Simulation summary

Crystal & Symmetry & Case & Functional & Remark & Result & experimental value \\
\hline
Hf₃AuN & Pm-3m & +1% biaxial strain in the (110) plane & HSE & - & D(E) averaged from about 0.2 eV below to about 0.2 eV above E_F 0.359 states/eV per atom & - \\
zinc hexafluorostannate (ZnSnF₆) & R-3 & - & DD-RSH-CAM & - & theoretical lowest direct bandgap 10.30 eV & - \\
Ba₂Au₆SiGe & P4mm & at 4 GPa & r²SCAN & - & atomic volume 22.0 A^3/atom & - \\
Gd₂Zn₂Cu & C2/m & - & GGA-PBEsol & without LO-TO splitting & highest Γ-point phonon frequency 203 cm^-1 & - \\
LaTiAl₂O₆ & P4/mmm & - & r²SCAN & - & atomic volume 10.1 A^3/atom & - \\
La₂CuAu₃Sn₄ & P-4m2 & +1.6% biaxial strain in the (110) plane & vdW-DF3-opt1 & - & D(E) averaged from about 0.2 eV below to about 0.2 eV above E_F 0.403 states/eV per atom & - \\
C₂₆H₁₇F₂NO₄ & P-1 & at 4 GPa & rVV10 & - & unit-cell parameter a 8.628 angstrom; lattice parameter b 8.965 angstrom; unit cell dimension c 11.52 angstrom; density ρ 1.796 g/cc; nearest-neighbor distance averaged over all atoms 1.173 angstrom; d_min(O–first shell) 1.220 angstrom & C26H17F2NO4 (P-1): a = 9.309, b = 9.593, c = 12.074 Å (single crystal, 173 K, single-crystal X-ray diffraction, on the paper's own axes) \\
FePt₂Ni & P4/mmm & +0.5% uniaxial strain along [100] & MACE-MPA-0 (machine-learned potential) & - & atomic volume 13.8 A^3/atom & - \\
SrCuGe & P6₃/mmc & - & MS0 & - & theoretical band gap 0.00 eV & - \\
C₂Cl₄N₃P & Cmcm & - & optB88-vdW & doubtful: it includes the strain energy of another functional's geometry & E_form -0.28 eV per atom & - \\
RePd₅ & Cmmm & - & GGA-PBEsol & without LO-TO splitting & highest Γ-point phonon frequency 232 cm^-1 & - \\
MnCu₂Ga & P4/mmm & - & GGA-PBEsol & not the ground state; doubtful: it relaxed to a cell whose proportions differ from the given one's by over 8% & energy difference ΔE with respect to the Fm-3m phase -5.50 meV/atom; Poisson's ratio (Voigt–Reuss–Hill average) 0.300; longitudinal wave velocity of the polycrystalline aggregate 5.250 km s⁻¹; aggregate shear-wave velocity V_S 2.805 km s⁻¹; elastic-constant Debye temperature T_D 405.6 K & - \\
perovskite KYbF₃ & - & - & HSE & - & conduction-band effective mass 0.53 mₑ & - \\
CaCoF₅ & C2/m & - & PBEsol+DMFT & - & theoretical band gap 3.25 eV & - \\
ZrCoGe & Pnma & +2% uniaxial strain along [010], other dimensions held & r²SCAN & - & D(E) averaged from about 0.4 eV below to about 0.4 eV above E_F 0.689 states/eV per atom; elastic strain energy 5.324 meV/atom; tension-positive uniaxial stress 5.245 GPa & - \\
Ti₄WCo & Cmmm & - & EAM (force field) & - & atomic volume 16.4 A^3/atom & - \\
CdPbSeTe & P4/nmm & - & r²SCAN & - & median energy of optical transitions 2.631 eV & - \\
Pt₄CuZn₃ & I4/mmm & -3% biaxial strain in the (110) plane & GGA-PBEsol & - & D(E) averaged from about 0.2 eV below to about 0.2 eV above E_F 0.268 states/eV per atom; elastic strain energy 26.27 meV/atom; mean in-plane stress σ_∥ (positive = tensile) -9.962 GPa & - \\
HfAuCuIn & F-43m & on the lattice of HfPdCuIn & MS2 & doubtful & average Fermi velocity 7.187 10⁵ m/s & - \\
Mo2V2FeCoGa2 & P-4m2 & - & PET-OMat-S (machine-learned potential) & - & B_0 173 GPa & - \\
InBN₂ & P3m1 & - & MGGAC & - & conduction-band effective mass 0.21 mₑ & - \\
Nb₈Au & I4/mmm & +2% biaxial strain in the (001) plane, other dimensions held & GGA-PBEsol & - & D(E) averaged from about 0.2 eV below to about 0.2 eV above E_F 0.905 states/eV per atom; elastic strain energy 17.85 meV/atom; mean in-plane stress σ_∥ (positive = tensile) 7.753 GPa & - \\
NbNi3 & Pmmn & - & optB88-vdW & - & atomic volume 12.3 A^3/atom & volume = 12.32 Å³/atom (diffraction) \\
K₂ZrTaS₆ & Fm-3m & - & HSE & - & D(E) averaged from about 0.2 eV below to about 0.2 eV above E_F 0.321 states/eV per atom; Voigt–Reuss–Hill shear modulus 40.95 GPa; Hill Young's modulus E_H 104.7 GPa; elastic tensor component C11 175.2 GPa; elastic tensor component C12 30.46 GPa; elastic tensor component C44 27.43 GPa & - \\
KGaTe₂ & I-42d & - & DFT-LDA & - & atomic volume 33.2 A^3/atom & - \\
SrCaPt₄Sb₄ & P4mm & - & WC & - & D(E) averaged from about 0.2 eV below to about 0.2 eV above E_F 0.497 states/eV per atom & - \\
PbSn₄S₂Te₃ & I4/mmm & - & HSEsol & - & atomic volume 28.9 A^3/atom & - \\
Mg4TaAg5 & P4/mmm & - & DFT-LDA & - & atomic volume 16.7 A^3/atom & - \\
caesium orthovanadate (Cs₃VO₄) & Imm2 & - & GGA-PBEsol & - & atomic volume 23.3 A^3/atom & - \\
Cr₈Al & I4/mmm & - & PET-OMat-S (machine-learned potential) & - & E_form -0.02 eV per atom & - \\
Pt₄Cu₃ & R3 & - & PET-MAD-S 1.6 (machine-learned potential) & - & Voigt–Reuss–Hill shear modulus 47.03 GPa; Hill Young's modulus E_H 130.5 GPa; elastic tensor component C11 267.4 GPa; elastic tensor component C12 164.0 GPa; elastic tensor component C13 152.6 GPa; elastic tensor component C33 273.9 GPa & - \\
dicalcium lead tetraoxide (Ca₂PbO₄) & I4/mmm & - & r²SCAN & - & hole effective mass (harmonic mean over directions) 1.378 mₑ & - \\